Calculations on IrLa3O7 (Cmcm, no. 63) with r2SCAN yield a highest magnetic moment on any atom of 0.82 μ_B, a saturation magnetisation μ_0M_s of 0.00 T and a lowest energy among non-FM spin configurations, referenced to FM of -20 meV per magnetic atom.
With r2SCAN, we obtain for AlBMo MAB phase a mean atomic volume of 12 Å³ per atom. In experiments on it, the volume is 11.61 Å³/atom (diffraction).
With RPBE, we obtain for the O3TiV (11-20) surface (R-3, no. 148) a RPBE molecular adsorption energy of N2 of -0.34 eV.
With r2SCAN, we obtain for Ca2Hf7O16 (R-3) a mean atomic volume of 12 Å³ per atom. When it is measured, the volume is 12.21 Å³/atom (diffraction).